DFT results

* triclinic ordered PbSe0.25Te0.75 in P-1, No. 2: DFT (LDA) computed widest gap near the Fermi level 0.587 eV, computed gap between filled and empty levels 0.587 eV
* monoclinic Al4In4P3As5 in Cm, No. 8, neutral P antisite on the As site (P_As) (site 2 of 5), 32-site supercell: DFT (LDA) computed widest gap near the Fermi level 0.706 eV, computed gap between filled and empty levels 0.706 eV
* SiTe2, sheet: HISS computed widest gap near the Fermi level 2.467 eV, computed gap between filled and empty levels 2.467 eV
* BeP2 in C2/c, V substituting for P (site 1 of 5), 1 in 16: DFT-HSE06 computed widest gap near the Fermi level 1.335 eV, computed gap between filled and empty levels 1.335 eV, net spin moment of the cell 4 μB, largest spin moment on one atom 2.727 μB
* orthorhombic CuSiO3 in Pmma, No. 51, Bi incorporated on the Si sublattice (Bi_Si), 1 out of 6: DFT-PBEsol (remark: not the ground state) computed widest gap near the Fermi level 0.827 eV, computed gap between filled and empty levels 0.160 eV [lab value: undoped CuSiO3 (dehydrated dioptase, R-3): band gap 3.52 eV (powder, 300 K, UV-VIS reflectance)]
* orthorhombic ordered Sc0.625In0.375N in Cmmm, No. 65, neutral F interstitial (F_i), 32-site supercell: DFT-HSE06 computed widest gap near the Fermi level 2.255 eV, computed gap between filled and empty levels 0.000 eV
* monoclinic Hg3Cd5Se4Te4 in Pm, No. 6, Zn incorporated on the Hg sublattice (Zn_Hg) (site 1 of 3), 1 out of 6: GW (G0W0@r2SCAN) computed widest gap near the Fermi level 0.520 eV, computed gap between filled and empty levels 0.520 eV
* tetragonal HgNaKTe2 in I-4m2, No. 119: DFT-HSE06 computed widest gap near the Fermi level 0.896 eV, computed gap between filled and empty levels 0.896 eV
* KGdS2 in R-3m, N substituting for S, 12.5% N: DFT-PBEsol computed widest gap near the Fermi level 1.712 eV, computed gap between filled and empty levels 0.000 eV [lab value: KGdS2 (R-3m): band gap 3.76 eV (doped, band edge in photoluminescence excitation)]
* NaTaOCl4, neutral Ta vacancy in a sheet, 28-atom cell: DFT-r2SCAN computed widest gap near the Fermi level 2.785 eV, computed gap between filled and empty levels 0.272 eV
* α-WO3 in P4/ncc, No. 130, Mg incorporated on the W sublattice (Mg_W), 1 out of 8: DFT-HSE06 (remark: doubtful: the cells may differ in a second way, such as a distortion that only some of them made, so their differences needn't come from the stated change) computed widest gap near the Fermi level 1.112 eV [lab value: undoped WO3 (P21/c): band gap 2.7 eV (indirect)]
* cubic NbAu3Te4 in P-43m, No. 215: DSH computed widest gap near the Fermi level 1.729 eV, computed gap between filled and empty levels 1.729 eV